YIr2Zn (R3m) by vdW-DF2 → calculated electronic band gap 0.00 eV
rhombohedral MgBa₄Se₅ (R3̄m) by HSE06 → calculated electronic band gap 2.66 eV
CsClF6 (R-3), -0.8% biaxial strain in the (0001) plane by optB88-vdW → calculated electronic band gap 3.24 eV
orthorhombic SnS (Pnma), -3% biaxial strain in the (001) plane by HSE06 → calculated electronic band gap 1.21 eV; vs measured: unstrained SnS (Pnma): band gap 1.01 eV (powder, diffuse reflectance spectroscopy)
triclinic ordered AuIn₀.₅Ga₀.₅Te₂ (P1) by rVV10 → calculated electronic band gap 0.00 eV
cubic InPdScMg (F4̄3m) by LDA → calculated electronic band gap 0.00 eV
monoclinic ZrBa₂Li₂S₅ (C2/m) by HSE06 → calculated electronic band gap 1.91 eV
monoclinic GeIBr₂ (C2/m), at 4 GPa by RS-DDH → calculated electronic band gap 3.38 eV
Cs2TlPO4 (Imm2) by GW (G₀W₀@r2SCAN) → calculated electronic band gap 5.55 eV
tetragonal Ir₂SrAs₂ (I4/mmm) by LDA → calculated electronic band gap 0.00 eV
rhombohedral Au₃Pt₂ (R3̄m), +2% biaxial strain in the (0001) plane by HSE06 → calculated electronic band gap 0.00 eV
scheelite NbYO₄, +0.75% uniaxial strain along [001] by HSE06 → calculated electronic band gap 5.47 eV; vs measured: unstrained NbYO4 (C2/c): band gap 4.4 eV (transmittance)
monoclinic Nb₂TaN (C2/m) by HSE06 → calculated electronic band gap 0.00 eV
tetragonal ordered CuIn₀.₅Ga₀.₅Te₂ (I4̄2m), +1.5% biaxial strain in the (001) plane, other dimensions held by PBEsol → calculated electronic band gap 0.00 eV; vs measured: CuIn0.5Ga0.5Te2 (alloy, I-42d): band gap 1.27 eV (film, optical absorption)
tetragonal BiSc₂AgSe₂ (I4̄m2) by HSE06 → calculated electronic band gap 1.78 eV
trigonal In₄NAs₂Bi (P3m1) by r2SCAN+SOC → calculated electronic band gap 0.00 eV